1. cadmium metastannate (CdSnO3) in No. 155, -1.5% equibiaxial strain in (0001): PBE+D3(BJ) (remark: doubtful: the gap is so narrow that the bands may be inverted) hole eff. mass (directional harmonic avg.) 1.554 mₑ
2. SnSi3Ge4 in Amm2, +1.2% biaxial strain in the (001) plane: TASK calculated E_g 0.7 eV
3. cubic cadmium sulfide in No. 216, -1% equibiaxial strain in (001): Stillinger-Weber (force field) average volume per atom 25 Å3/atom [measured: unstrained CdS (F-43m): volume = 24.81 Å³/atom (diffraction)]
4. AgCoFeF6 in P42nm: PBE+U cell parameter a 5.041 Å, lattice parameter c 9.692 Å
5. CrSi2 in P6422, at 1.5 GPa: DFT-PBE lowest optical phonon frequency at Γ (imaginary shown as negative) 203.4 cm-1
6. tetradymite-type Sb2SeTe2, +1.6% equibiaxial strain in (0001): vdW-DF-C09 energy relative to the unstrained structure 3.616 meV/atom, mean in-plane stress σ_∥ (positive = tensile) 1.097 GPa
7. gamma′-TiCo3: DFT-PBE lowest optical phonon frequency at Γ (imaginary shown as negative) 195.1 cm-1
8. GdLaPd4 in No. 216, +2% equibiaxial strain in (001): DFT-PBEsol net magnetic moment μ 1.2 μB per atom
9. Ga2TeS in P-6m2, +0.75% biaxial strain in the (0001) plane: PBE+D3(BJ) energy relative to the unstrained structure 0.755 meV/atom, mean in-plane stress σ_∥ (positive = tensile) 0.729 GPa
10. Ir2ZnB2 in No. 139, -3.6% equibiaxial strain in (001): WC average volume per atom 11 Å3/atom [measured: unstrained Ir2ZnB2 (I4/mmm): volume = 11.08 Å³/atom (diffraction)]
11. TaGe in No. 216: DFT-PBE N(E) within ~0.2 eV of E_F 0.856 states/eV per atom, mean Fermi speed 3.649 10⁵ m/s
12. Sn2Si3Ge5 in No. 119: DFT-PBEsol E_form 0.1 eV atom⁻¹
13. Al3GaO6 in No. 155, R32 ordering, 46% unlike pairs: DFT-PBEsol (remark: doubtful: it includes the strain energy of another functional's geometry) E − E(R3 ordering) 0.588 meV/atom
14. zinc germanium nitride (ZnGeN2) in No. 187: DFT (LDA) N(E) within ~0.2 eV of E_F 0.337 states/eV per atom
15. HfZrSe4, two-dimensional crystal, in-plane ε_xx = ε_yy = +1%: rSCAN electron affinity (EA) 5.1 eV
16. GaYN2 in P3m1: DFT (LDA) electron band mass 0.13 mₑ